DFT results

crystal & space group & functional & remark & result & measured \\
\hline
pyrite FeS$_{2}$ & Pa$\bar{3}$ & RPBE & of the electrons alone, at long wavelengths & refractive index 4.52; birefringence 0.000 & refractive index 3.07 \\
Na$_{3}$AlF$_{6}$ & P2$_{1}$/c & r2SCANh & - & lattice constant a 5.340 angstrom; length of lattice vector b 5.571 angstrom; lattice constant c 9.336 angstrom; angle between the a and c axes 124.57 deg & a = 5.392, b = 5.601, c = 7.756 Å (monoclinic alpha phase, powder, 5 K, P21/n setting, neutron diffraction, on the paper's own axes) \\